Computed values

Calculations on Pd$_{2}$AgAuZn (space group Cmcm) with HSEsol yield a calculated energy gap of 0.00 eV.
With LDA, we obtain for the (010) surface of NbPtSi (space group Pnma) (7.6 Å film) a calculated energy gap of 0.00 eV.
With HSE06, we obtain for the (010) surface of PdAu2Sn4 (space group C2/m) (4.2 Å film) a calculated energy gap of 0.00 eV.
Calculations on zircon ScVO$_{4}$ with HSE06 yield a calculated energy gap of 4.24 eV. Experiment gives ScVO4 (I41/amd) an optical gap of 3.49 eV (77 K, lowest band of the luminescence excitation spectrum).
With LDA, we obtain for InGeS$_{3}$ (space group P$\bar{3}$1m) a calculated energy gap of 0.99 eV.
With MVS, we obtain for the (10$\bar{1}$1) surface of RaCa$_{2}$As$_{2}$ (space group P$\bar{3}$m1) (11.2 Å film) a calculated energy gap of 1.99 eV.
With r²SCAN, we obtain for Y$_{4}$CuAg$_{3}$Se$_{8}$ (space group P3m1) a calculated energy gap of 1.74 eV.
With LDA, we obtain for CaAu$_{2}$SiGe (space group Fmm2) a calculated energy gap of 0.00 eV.
With HSE06, we obtain for NaGe6 (space group Cmcm) a calculated energy gap of 0.00 eV.
With HSEsol, we obtain for the (010) surface of Nb5Al (space group Cmmm) (6.8 Å film) a calculated energy gap of 0.00 eV.
Calculations on the (10$\bar{1}$0) surface of NiIn$_{6}$Bi$_{2}$ (space group P$\bar{6}$2m) (6.9 Å film) with GGA-PBEsol yield a calculated energy gap of 0.00 eV.
With HSE06, we obtain for NbCoC2 (space group P4/mmm) a calculated energy gap of 0.00 eV.
With EV93, we obtain for the (010) surface of Sr$_{6}$SeTe$_{5}$ (space group C2/m) (6.9 Å film) a calculated energy gap of 1.24 eV.
With HISS, we obtain for Ti$_{8}$AlSb$_{2}$ (space group C2/m) a calculated energy gap of 0.00 eV.
With HSE06, we obtain for the (10$\bar{1}$0) surface of Ti$_{3}$Cu$_{4}$Si$_{2}$ (space group P$\bar{6}$2m) (20.9 Å film) a calculated energy gap of 0.00 eV.
Calculations on the (100) surface of ordered W$_{0.8}$Mo$_{0.2}$ (space group I4/m) (3.5 Å film) with PBEsol+DMFT yield a calculated energy gap of 0.00 eV.